DFT results

Within MACE-MPA-0 (machine-learned potential), MoMn (space group R-3m) (remark: not the ground state) is found to have a V/N of 14.1 Å³ per atom. Measurements on unstrained Si3N4 (P63/m) find a volume of 10.39 Å³/atom (200 K, diffraction). Within DFT-PBE, beta-Si3N4 (+2% biaxial strain in the (10-10) plane) is found to have a V/N of 11.0 Å³ per atom. GaAl5As6 (space group No. 156) was studied in SevenNet-l3i5 (machine-learned potential), where its V/N equals 23.6 Å³ per atom. Eu2CdP2 (space group No. 36) was studied in PBE+U, where its V/N equals 26.5 Å³ per atom. CuIO3 (space group No. 173) was studied in DFT-PBE, where its V/N equals 15.3 Å³ per atom. Within MACE-MPA-0 (machine-learned potential), Ta4PtAl11 (space group No. 21) is found to have a V/N of 15.4 Å³ per atom. Within DFT-PBEsol, YSeH (space group No. 187) (-1.2% uniaxial strain along [11-20]) is found to have a V/N of 15.8 Å³ per atom. VRu3B4 (space group No. 176) was studied in DFT-PBE, where its V/N equals 10.0 Å³ per atom. ordered Zr0.5Ti0.5N (space group No. 65) was studied in PET-MAD-S 1.6 (machine-learned potential), where its V/N equals 10.9 Å³ per atom. ordered Sn0.5Ge0.5Sc2Te4 (space group No. 21) (+1% biaxial strain in the (001) plane) was studied in DFT-PBE, where its V/N equals 30.6 Å³ per atom. Within PET-OMAD-S (machine-learned potential), SnSSe (space group No. 5) is found to have a V/N of 24.4 Å³ per atom. In experiments on GaN (P63mc) at ambient pressure, the volume is 11.52 Å³/atom (diffraction). Within DFT-PBEsol, GaN (space group P63/mmc) (at 10 GPa) is found to have a V/N of 10.6 Å³ per atom. As measured, BaNb3O6 (R3m) has a volume of 13.19 Å³/atom (diffraction). Within DFT-PBEsol, BaNb3O6 (space group No. 160) is found to have a V/N of 12.2 Å³ per atom. Experimentally, Te (P3121) has a volume of 33.99 Å³/atom (diffraction). Te (space group Pm-3m) was studied in MACE-MPA-0 (machine-learned potential), where its V/N equals 32.6 Å³ per atom. ordered Ta0.5Nb0.5P (space group No. 8) was studied in r2SCAN+rVV10, where its V/N equals 15.9 Å³ per atom. Within PET-MAD-S 1.6 (machine-learned potential), ordered Ba0.5Sr0.5ZrO3 (space group No. 123) is found to have a V/N of 14.5 Å³ per atom.